Task: estimate the r²SCAN0 result for monoclinic LaPO4 (on the r2SCAN structure).
Answer: calculated VBM–CBM gap 8.69 eV
In the lab, it shows an optical gap of 8.0 eV (host exciton creation energy near 10 K).

Task: estimate the revPBE result for BaNiF4 [Cmc2_1].
Answer: Ni spin moment 1.61 Bohr magnetons
When it is measured, the ordered moment is 1.96 μB (orthorhombic, for Ni, 4.2 K).

Q: What does r²SCAN+rVV10 give for B1 PbS?
A: The calculated smallest direct gap is 0.59 eV.
Measurements on PbS (Fm-3m) find a smallest direct gap of 0.41 eV (rocksalt, 300 K).

Task: estimate the HSE06 result for Ba3NiTa2O9 [P-3m1] (on the r2SCAN+D3 structure) (remark: on the structure from r²SCAN+D3, of the electrons alone, at long wavelengths).
Answer: n 2.09 and Δn 0.0140

Q: What does revPBE+D3 give for BaV2O6·H2O [P212121]?
A: The C33 is 34.4 GPa, the C44 is 14.5 GPa and the C66 is 25.6 GPa.

Q: What does r²SCAN-L give for CdP4 [P2_1/c]?
A: The calculated VBM–CBM gap is 0.57 eV.
In experiments on it, the band gap is 1.0 eV (monoclinic).

Task: estimate the BLYP result for Mg2GeSe4 [Pnma].
Answer: volume per atom 26.0 Å³ per atom

Task: estimate the rev-vdW-DF2 result for chalcopyrite CuGaS2.
Answer: C33 109 GPa, C44 48.7 GPa and C66 49.0 GPa

Task: estimate the r2SCAN result for orthorhombic perovskite LaInO3.
Answer: E_form -2.80 eV per atom

Task: estimate the SCAN result for Zr2InC MAX phase [P63/mmc].
Answer: bulk modulus 129 GPa
In the lab, it shows a bulk modulus of 127 GPa (211 MAX phase, hexagonal, powder, high-pressure XRD in DAC).

Q: What does rVV10 give for WB4 [P6_3/mmc]?
A: The C33 is 958 GPa, the C44 is 142 GPa and the C66 is 220 GPa.

Task: estimate the r²SCAN+D3 result for BaSn2S5 [Pccn].
Answer: volume per atom 25.3 Å³ per atom
Experimentally, it has a volume of 25.21 Å³/atom (293 K, diffraction).

Q: What does B3LYP give for CsCl-type CsI?
A: The calculated VBM–CBM gap is 4.85 eV.
Experimentally, CsI (Pm-3m) has a band gap of 6.14 eV (at 9 K, by three-photon spectroscopy, on a single crystal).

Q: What does BLYP give for ZnCr2Se4 [Fd-3m]?
A: The a is 10.801 Å.
In the lab, it shows a = 10.443 Å (cubic).

Task: estimate the r²SCANh result for layered perovskite La2Ti2O7 [P2_1].
Answer: calculated VBM–CBM gap 4.22 eV
Experiment gives it an optical gap of 4.0 eV.

Task: estimate the r²SCAN+rVV10 result for sylvanite AgAuTe4.
Answer: calculated VBM–CBM gap 0.00 eV
Experimentally, it has a band gap of 0 eV (metallic, no gap).

Q: What does r²SCAN+D3 give for GaAs?
A: The E_form is -0.45 eV per atom.
When it is measured, the formation enthalpy is -71 kJ/mol.

Q: What does HSE06 give for trirutile ZnTa2O6?
A: The calculated smallest direct gap is 4.51 eV.
When ZnTa2O6 (Pbcn) is measured, the band gap is 4.36 eV.

Q: What does BLYP give for TbFeO3 [Pnma]?
A: The high-frequency relative permittivity is 11.7.
In the lab, TbFeO3 (Pnma) shows an electronic permittivity of 4.81 (orthorhombic perovskite, single crystal, along c, 300 K, infrared reflectivity fit).

Task: estimate the r²SCAN0 result for RhSb3 [Im-3].
Answer: calculated VBM–CBM gap 0.91 eV

Task: estimate the rVV10 result for distorted rutile MoO2.
Answer: net magnetic moment μ 0.00 Bohr magnetons per atom

Task: estimate the r²SCAN+U+rVV10 with independent particles and HSE06's gap result for Sr2CuO2Br2 [I4/mmm] (on the r2SCAN+U+rVV10 structure).
Answer: high-frequency relative permittivity 3.93

Q: What does revTPSS give for SrIn2As2 [P63/mmc]?
A: The a is 4.247 Å and the unit-cell parameter c is 18.130 Å.
In the lab, SrIn2As2 (P63/mmc) shows a = 4.222, c = 18.11 Å (hexagonal EuIn2P2 type, single crystal, 200 K, single-crystal X-ray diffraction).

Task: estimate the r²SCAN+rVV10 result for Zn2SiO4 [R-3].
Answer: volume per atom 12.3 Å³ per atom
Experiment gives it a volume of 12.46 Å³/atom (diffraction).

Task: estimate the r²SCAN+D4 result for cubic perovskite KTaO3 (remark: the highest polar mode's).
Answer: Γ-point TO mode frequency 535 cm⁻¹

Q: What does rVV10 give for Li2SiO3 [Cmc2_1]?
A: The a is 9.395 Å, the lattice constant b is 5.393 Å and the unit-cell parameter c is 4.723 Å.
Experiment gives it a = 9.394, b = 5.404, c = 4.649 Å (298 K, diffraction, on the paper's own axes).

Task: estimate the RPBE result for wakefieldite (YVO4) (remark: of the electrons alone, at long wavelengths).
Answer: n 2.03 and Δn 0.216
Measurements on it find a refractive index of 2.1 (tetragonal, single crystal, average index) and a size of the birefringence of 0.2225 (single crystal, at 633 nm, 298 K).

Task: estimate the r²SCANh result for GdFeO3 [Pnma].
Answer: bulk modulus 197 GPa
When it is measured, the bulk modulus is 182 GPa (GdFeO3-type perovskite, isothermal, from high-pressure compression).

Q: What does r2SCAN give for MgO [Fm-3m]?
A: The a is 4.195 Å.
Measurements on it find a = 4.2 Å (rock salt, powder XRD).

Q: What does HLE17 give for sulvanite Cu3NbS4 [P-43m] (on the r2SCAN structure)?
A: The calculated VBM–CBM gap is 1.86 eV.

Task: estimate the PBE+D3 result for rock-salt AgF.
Answer: volume per atom 15.3 Å³ per atom
Experiment gives AgF (Fm-3m) a volume of 14.89 Å³/atom (diffraction).

Q: What does SCAN give for Sm2O3 [C2/m]?
A: The E_form is -3.73 eV per atom.
Measurements on it find a formation enthalpy of -1833.4 kJ/mol (B, 298 K).